{"compound": "tetragonal BaC2", "space_group": "I4/mmm", "method": "vdW-DF3-opt2", "lattice parameter along the a axis [angstrom]": 4.324, "c [angstrom]": 7.196, "measured": "a = 4.394, c = 7.125 Å (powder, diffraction)"}
{"compound": "C14 YOs₂", "method": "r²SCAN+rVV10, corrected for spin-orbit coupling", "E_form [eV atom⁻¹]": -0.34, "measured": "formation enthalpy -74.4 kJ/mol (powder, direct synthesis calorimetry at 1473 K)"}
{"compound": "defect chalcopyrite HgGa2Se4", "space_group": "I-4", "method": "LAK", "E_form [eV atom⁻¹]": -0.56}
{"compound": "ScCl₃ (scandium chloride)", "space_group": "R3̄, No. 148", "method": "PBE0", "lattice parameter along the a axis [angstrom]": 6.453, "c [angstrom]": 20.287, "measured": "a = 6.38, c = 17.79 Å (hexagonal)"}
{"compound": "pyrite iron disulfide", "space_group": "Pa3̄, No. 205", "method": "rVV10", "spin moment of iron [μB]": 0.00}
{"compound": "TiOBr (titanium oxybromide)", "space_group": "Pmmn, No. 59", "method": "revTPSS", "remark": "it relaxed far from the starting structure", "spin moment of titanium [μB]": 0.00}
{"compound": "α-BiB3O6", "space_group": "C2", "method": "r²SCAN+rVV10", "lattice parameter along the a axis [angstrom]": 7.240, "lattice constant b [angstrom]": 4.765, "c [angstrom]": 6.475, "lattice parameter β [degrees]": 104.70, "measured": "a = 7.116, b = 4.993, c = 6.508 Å (monoclinic, crystal structure from earlier work, on the paper's own axes)"}
{"compound": "spinel zinc thiochromite", "space_group": "Fd3̄m, No. 227", "method": "PBEsol", "remark": "in its own antiferromagnetic order", "net magnetic moment μ [μB/atom]": 0.00, "measured": "saturation moment per atom 0.8571 μB (single crystal, in a saturating field, 1.5 K, pulsed-field magnetisation)"}
{"compound": "K2Ca(CO3)2", "space_group": "R-3m", "method": "PBE0", "G (polycrystalline average) [GPa]": 23.4, "tensile modulus (isotropic) [GPa]": 59.9, "isotropic Poisson ratio ν": 0.280, "elastic stiffness coefficient c11 [GPa]": 117, "elastic stiffness coefficient c12 [GPa]": 35.0, "elastic stiffness coefficient c13 [GPa]": 24.4}
{"compound": "NaBa₄Sb₃O₁₂", "space_group": "Im3̄m, No. 229", "method": "HSEsol", "mean atomic volume [Å³ per atom]": 13.8, "measured": "volume 14.18 Å³/atom (298 K, diffraction)"}
{"compound": "scheelite-type PbWO4", "space_group": "I41/a", "method": "LAK", "bulk modulus K [GPa]": 78, "measured": "bulk modulus 66 GPa (powder, equation of state fitted to measured pressure-volume data)"}
{"compound": "rock-salt EuTe", "space_group": "Fm-3m", "method": "HSEsol", "computed VBM–CBM gap [eV]": 1.26, "measured": "optical gap 2.0 eV (NaCl structure, 300 K, absorption edge, optical absorption)"}
{"compound": "LuCo₃", "space_group": "R3̄m, No. 166", "method": "optB86b-vdW", "spin moment of lutetium [μB]": 0.15, "spin moment of cobalt [μB]": 1.49}
{"compound": "cubic Laves phase LuAl2", "space_group": "Fd-3m", "method": "BLYP", "mean atomic volume [Å³ per atom]": 19.9}
{"compound": "ZrPd", "space_group": "Cmcm", "system": "on the r2SCAN structure", "method": "RPA", "cohesion energy [eV atom⁻¹]": 5.43}
{"compound": "Sc5Pb3", "space_group": "P63/mcm", "method": "LAK", "net magnetic moment μ [μB/atom]": 0.00}
{"compound": "CsCl-type LuIr", "method": "revPBE", "spin moment of iridium [μB]": 0.00}
{"compound": "Mo₂N (dimolybdenum nitride)", "space_group": "I4₁/amd, No. 141", "method": "PBEsol", "E_form [eV atom⁻¹]": -0.41, "measured": "formation enthalpy -0.2829 eV/atom (powder, 298 K, combustion calorimetry)"}
{"compound": "cubic boron arsenide", "method": "HSE06+D3", "lattice parameter along the a axis [angstrom]": 4.724, "measured": "a = 4.777 Å"}
{"compound": "tetragonal rutile tin dioxide", "method": "revPBE", "lattice parameter along the a axis [angstrom]": 4.862, "c [angstrom]": 3.247, "measured": "a = 4.72, c = 3.17 Å"}
{"compound": "Zn₂MoO₄(SeO₃)", "space_group": "P2₁, No. 4", "method": "B3LYP", "remark": "it relaxed far from the starting structure", "computed Eg^dir [eV]": 5.66}
{"compound": "Bi12TiO20", "space_group": "I23", "method": "r²SCAN+rVV10, corrected for spin-orbit coupling", "computed VBM–CBM gap [eV]": 2.50, "measured": "band gap 3.1 eV (sillenite, single crystal)"}
{"compound": "carlinite (thallium(I) sulfide)", "method": "AM05", "mean atomic volume [Å³ per atom]": 30.0, "measured": "volume 28.91 Å³/atom (diffraction)"}
{"compound": "Heusler Cu₂NiSn", "method": "LDA", "lattice parameter along the a axis [angstrom]": 5.906, "measured": "a = 5.958 Å (Cu2MnAl type)"}